Within G0W0 from r2SCAN, PdTeS (#4) (start: r²SCAN) is found to have a minimum direct band gap Eg (G0W0 on r2SCAN) of 1.24 eV and an energy difference between the lowest direct and fundamental quasiparticle gaps (G₀W₀, r²SCAN starting point) of 0.14 eV.

Li2CaI4 (I-4) (start: r²SCAN) was studied in G0W0 from r2SCAN, where its minimum direct band gap Eg (G0W0 on r2SCAN) equals 6.49 eV and its energy difference between the lowest direct and fundamental quasiparticle gaps (G₀W₀, r²SCAN starting point) equals 0.00 eV.

Within G0W0 from r2SCAN, HfZrO2S2 (R-3m) (start: r²SCAN) is found to have a minimum direct band gap Eg (G0W0 on r2SCAN) of 2.79 eV and an energy difference between the lowest direct and fundamental quasiparticle gaps (G₀W₀, r²SCAN starting point) of 0.74 eV.

hieratite (K2SiF6) was studied in G0W0 from r2SCAN, where its minimum direct band gap Eg (G0W0 on r2SCAN) equals 13.16 eV and its energy difference between the lowest direct and fundamental quasiparticle gaps (G₀W₀, r²SCAN starting point) equals 0.00 eV. In the lab, it shows an optical gap of 9.6 eV (powder, 7.3 K, exciton peak in synchrotron VUV luminescence excitation spectrum).

SrBeGeO4 (#9) was studied in G0W0 from r2SCAN, where its minimum direct band gap Eg (G0W0 on r2SCAN) equals 7.26 eV and its energy difference between the lowest direct and fundamental quasiparticle gaps (G₀W₀, r²SCAN starting point) equals 0.13 eV.

Within G0W0 from r2SCAN, RaSrHf2O6 (#44) (start: r²SCAN) is found to have a minimum direct band gap Eg (G0W0 on r2SCAN) of 6.06 eV and an energy difference between the lowest direct and fundamental quasiparticle gaps (G₀W₀, r²SCAN starting point) of 0.03 eV.

Within G0W0 from r2SCAN, Ag3TaS4 (#215) (start: r²SCAN) is found to have a minimum direct band gap Eg (G0W0 on r2SCAN) of 3.70 eV and an energy difference between the lowest direct and fundamental quasiparticle gaps (G₀W₀, r²SCAN starting point) of 0.82 eV.

Within G0W0 from r2SCAN, La3SbSe3 (#161) (start: r²SCAN) is found to have a minimum direct band gap Eg (G0W0 on r2SCAN) of 1.22 eV and an energy difference between the lowest direct and fundamental quasiparticle gaps (G₀W₀, r²SCAN starting point) of 0.00 eV.